Simulation summary

[PET-OMAD-S (machine-learned potential)] Be8SeO7 in P3m1, trigonal: volume = 8 Å³/atom
[PBEsol] ordered Ge0.5Si0.5O2 in P222_1, orthorhombic: volume = 15 Å³/atom
[BLYP] Ti-W compound TiW2 in Fd-3m, cubic: volume = 18 Å³/atom
[MACE-MPA-0 (machine-learned potential)] BaHgZn2Ga in Imm2, at 2 GPa: volume = 23 Å³/atom
[SevenNet-l3i5 (machine-learned potential)] gadolinium rubidium thallium sulfide Gd3RbTl2S6 in C2/m, monoclinic: volume = 28 Å³/atom
[r2SCAN] ordered Mg0.25Zn0.75Se0.75Te0.25 in Cm, monoclinic: volume = 25 Å³/atom
[MACE-MPA-0 (machine-learned potential)] SrAlGaB2O7 in R3: volume = 15 Å³/atom
[r²SCAN+D3(BJ)] ordered As0.5P1.5Bi in Cm, monoclinic: volume = 26 Å³/atom
[r²SCAN+rVV10] Nb-Ti compound NbTi in Cmmm, orthorhombic: volume = 17 Å³/atom
[r2SCAN] zirconium phosphide Zr3P4 in I-43d, cubic: volume = 18 Å³/atom
[mBEEF] A15 V3Pt in Pm-3n: volume = 13 Å³/atom; vs experiment: volume = 13.95 Å³/atom (diffraction)
[PET-OMAD-S (machine-learned potential)] hexagonal MoP: volume = 14 Å³/atom; vs experiment: volume = 14.35 Å³/atom (diffraction)
[r2SCAN] Rb4Pd2Se3S in Cm: volume = 29 Å³/atom
[rev-vdW-DF2] barium calcium phosphide BaCa2P2 in P-3m1, trigonal, -1.5% uniaxial strain along [11-20]: volume = 31 Å³/atom
[r2SCAN] Cu-Pd-In compound CuPd2In3 in P4/mmm, tetragonal: volume = 17 Å³/atom
[MACE-MPA-0 (machine-learned potential)] magnesium beryllium zinc telluride MgBeZnTe3 in Imm2, orthorhombic: volume = 29 Å³/atom
[GFN1-xTB (tight binding)] beryllium copper chloride BeCu2Cl4 in I-42m, tetragonal: volume = 21 Å³/atom
[r2SCAN] W-Au compound WAu3 in P4/nmm, tetragonal: volume = 17 Å³/atom
[LDA] ordered AlP0.4As0.2Sb0.4 in R3m, rhombohedral: volume = 24 Å³/atom
[r2SCAN] GdGa3O6 in R3, +1.2% uniaxial strain along [0001]: volume = 11 Å³/atom
[HSEsol] LaNi in P21/m: volume = 22 Å³/atom
[HSE06+D3(BJ)] HfNb2S6 in P-31m: volume = 19 Å³/atom
[PBEsol] Ba-In-Ga compound BaInGa3 in I-4m2, tetragonal, +3% biaxial strain in the (001) plane: volume = 24 Å³/atom
[SCAN] niobium tungsten ruthenium carbide NbWRuC in P-6m2, hexagonal: volume = 13 Å³/atom